Calculated properties

| compound | space group | system | theory | remark | result | measured |
|---|---|---|---|---|---|---|
| lithium chromium fluoride (Li$_{6}$CrF$_{8}$) | I4/mmm | - | r²SCAN+U | - | E$_{form}$ -3.0 eV/atom | - |
| cubic perovskite barium zirconium oxide | - | - | HSE06 | - | net spin moment 0.0 μ_B/atom | - |
| AlGeO$_{2}$N (111) surface | Cc | - | r2SCAN | may be polar | surface energy per unit area 1.8 J m⁻² | - |
| Nb$_{2}$TaHfC$_{2}$N$_{2}$ | I4/mmm | - | r2SCAN | - | density 11.09 g/cm^3; ΔE vs. competing phases 110 meV per atom; cohesive energy E$_{c}$ 7.55 eV/atom; D(E$_{F}$) 0.38 per eV per atom | - |
| beryllium iron aluminum oxide (BeFeAlO$_{4}$) | Pnma | temperature: 300 | Boltzmann equation in PET-OMat, on a structure that the potential relaxed and DFT didn't | - | relative coherence contribution to the lattice thermal conductivity at 300 K (BTE, machine-learned potential) 3.31 %; 4-phonon scattering normalised by total scattering for heat-transporting modes at 300 K (phonon Boltzmann equation, MLFF) 2.6 %; cutoff MFP giving half of the total lattice thermal conductivity at 300 K by the BTE with a machine-learned force field 48.9 nm; 300 K lattice thermal conductivity (LTC) along a from the Peierls–Boltzmann equation using a machine-learned potential 11.83 W/(m·K); MLIP-BTE κ$_{l}$ ∥ b at 300 K 17.91 W/(m·K); lattice thermal conductivity along the c axis at 300 K (BTE, MLIP) 18.73 W/(m·K) | - |
| Mo$_{2}$V$_{2}$LiNaO$_{12}$ | P1 | - | r²SCAN+rVV10 | - | cell volume per atom 11 Å³ per atom | - |
| Hg$_{2}$Y$_{2}$TlKTe$_{6}$ | Pmmn | - | HSE06 | - | computed minimum direct band gap 1.75 eV; computed electronic band gap E$_{g}$ with SOC included 1.45 eV | - |
| Cu2GaBS4 | I-4 | (101) surface | r2SCAN | - | surface energy per unit area 0.5 J m⁻² | - |
| zirconium(IV) silicate | I4$_{1}$/amd | - | r2SCAN | - | density 4.63 g/cm^3; ΔE vs. competing phases -40 meV per atom; cohesive energy E$_{c}$ 7.04 eV/atom | density 4.65 g/cm³ (zircon, high-type zircon) |
| Sn2GeRuS4 | P1 | temperature: 300 | Boltzmann equation in PET-MAD, on a structure that the potential relaxed and DFT didn't | - | relative coherence contribution to the lattice thermal conductivity at 300 K (BTE, machine-learned potential) 1.00 %; 4-phonon scattering normalised by total scattering for heat-transporting modes at 300 K (phonon Boltzmann equation, MLFF) 3.0 %; cutoff MFP giving half of the total lattice thermal conductivity at 300 K by the BTE with a machine-learned force field 112.1 nm; 300 K lattice thermal conductivity (LTC) along a from the Peierls–Boltzmann equation using a machine-learned potential 9.78 W/(m·K); MLIP-BTE κ$_{l}$ ∥ b at 300 K 8.05 W/(m·K); lattice thermal conductivity along the c axis at 300 K (BTE, MLIP) 9.18 W/(m·K) | - |
| VBO$_{4}$ | C222$_{1}$ | - | r2SCAN | - | density 2.55 g/cm^3; ΔE vs. competing phases 20 meV per atom; cohesive energy E$_{c}$ 6.16 eV/atom | - |
| rubidium thorium selenide (Rb$_{12}$Th$_{6}$Se$_{19}$) | P$\bar{1}$ | - | r²SCAN+rVV10 | - | incompressibility 31 GPa | - |
| K2PrSbS4 | P-1 | - | r²SCAN+rVV10 | - | density 3.54 g/cm^3; ΔE vs. competing phases 27 meV per atom | - |
| lead cadmium oxide (Pb$_{3}$Cd$_{2}$O$_{8}$) | P6$_{3}$mc | - | r²SCANh | - | cell volume per atom 15 Å³ per atom | - |
| rubidium thallium cadmium selenide (RbTlCdSe$_{3}$) | C2/c | - | HSE06 | - | computed minimum direct band gap 1.60 eV | - |
| copper silver tin phosphide (Cu$_{3}$AgSnP$_{10}$) | R3m | temperature: 600, bands: hse06, carriers: electrons, doping: 19 | strained cells' stresses (r²SCAN) | - | longitudinal modulus M passed to AMSET 131 GPa | - |
| beta-yttrium(III) fluoride | - | - | HSE06+D3 | - | computed minimum direct band gap 10.33 eV; density 5.13 g/cm^3; ΔE vs. competing phases -1076 meV per atom | density 5.069 g/cm³ (orthorhombic YF3 type, X-ray density, X-ray diffraction) |
| Si$_{3}$O$_{6}$I | C2/m | gap: G0W0, wavelength: 589, thickness: 500 | r²SCAN with independent particles and G0W0's gap, at 589 nm | - | refractive index n at 589 nm (below the direct band gap) 1.48; optical birefringence at λ = 589 nm (provided ħω is below the direct bandgap) 0.096 | - |
| barium bismuth nitride (Ba$_{4}$Bi$_{2}$N) | I4/mmm | - | r²SCAN+rVV10 | - | incompressibility 35 GPa | - |
| CuNi4O5 | C2/m | - | harmonic phonons (r²SCAN+U+rVV10, with PBEsol+U's Born charges) | - | lowest optical phonon frequency at Γ from r2SCAN+U (negative if imaginary) 186 cm-1; ω$_{max}$(Γ) (r2SCAN+U, no LO-TO splitting) 520 cm-1; min ω$_{ph}$(q) over cell-doubling q (r2SCAN+U, < 0 if imaginary) -244 cm-1; r2SCAN+U most negative phonon frequency (0 if no imaginary modes) -250 cm-1; phonon ω$_{max}$ (r2SCAN+U) 579 cm-1 | - |
| hafnium molybdenum nitride (HfMoN) | P4/nmm | - | Eliashberg theory (on r²SCAN's linear response, with PBEsol's spin-orbit correction) | - | Sommerfeld coefficient γ (r2SCAN, SOC-corrected where applicable) 3.26 mJ/(mol K²); T$_{c}$ (anisotropic Eliashberg, r2SCAN, any SOC correction included) 0.4 K; electron-phonon coupling constant λ 0.37; superconducting transition temperature from isotropic Eliashberg theory 0.2 K; intrinsic London penetration depth from r²SCAN, with any correction for spin-orbit coupling 46 nm; clean-limit coherence length 2538 nm | - |
| T1-pentamolybdenum trisilicide | - | - | r2SCAN | - | incompressibility 256 GPa | bulk modulus 242 GPa (single crystal, average of single-crystal elastic constants) |
| YZr2N3 | P-3m1 | spin-orbit: if heavy | r2SCAN | - | Allen-Dynes logarithmic average frequency ω$_{ln}$ (r2SCAN, any SOC correction included) 32.2 meV; London penetration depth λ$_{L}$ in the clean limit 41 nm; coherence length ξ of the defect-free superconductor from r2SCAN, with any correction for spin-orbit interaction 113 nm; relative spread of the superconducting gap over the Fermi surface (r2SCAN, with any SOC correction) 46 %; λ × mean-squared phonon energy from r2SCAN (SOC correction included, if any) 1007 meV² | - |
| titanium tin nitride (Ti$_{3}$SnN) | Cmcm | - | r2SCAN | - | rms group velocity of electrons at the Fermi energy 2.74 10⁵ m/s; plasma energy along the a direction 4.13 eV; plasma frequency along the b axis 1.66 eV; c-axis plasma frequency 2.29 eV | - |
| SnGeSiO$_{6}$ | P312 | - | HSE06 | - | computed band gap 4.2 eV | - |
| In5O2 | P-3m1 | - | r2SCAN | - | cell volume per atom 20 Å³ per atom | - |
| intermetallic ZrPtCd$_{2}$ | F$\bar{4}$3m | - | HSE06 | - | computed band gap 0.0 eV | - |
| AgCuAsP$_{3}$ | P2$_{1}$/c | - | AMSET without the carriers' screening of phonons (r²SCAN's bands fitted to HSE06's, with spin-orbit coupling) | - | AMSET-calculated hole mobility μ$_{h}$ at 600 K 77 cm² V⁻¹ s⁻¹; thermoelectric power from AMSET for 10¹⁹ holes/cm³ at 600 K 460 μV/K; AMSET-calculated p-type mobility at 600 K along the axis with the second-highest mobility 65 cm² V⁻¹ s⁻¹; hole POP scattering rate at 600 K (undoped crystal) 19.0 per ps; relative contribution of polar optical phonons to hole scattering in the pure crystal at 600 K 60 %; ratio of the maximum p-type power factor along the best axis to the worst-axis power factor at the same carrier concentration (AMSET, 600 K) 2.7 | - |
| β-oxovanadium(V) phosphate | Pnma | - | r²SCAN+U | - | cell volume per atom 12 Å³ per atom | volume 11.87 Å³/atom (diffraction) |
| BaGeTeO$_{6}$ (11$\bar{2}$2) surface | P312 | - | r2SCAN | - | surface energy per unit area 0.9 J m⁻² | - |
| calcium chromium vanadium oxide (Ca$_{4}$CrV$_{3}$O$_{12}$) | P$\bar{1}$ | - | r²SCAN+U | - | E(lowest non-FM order) − E(FM) -12 meV per magnetic atom | - |
| BIG | R3c | - | r²SCAN+U | - | incompressibility 147 GPa | - |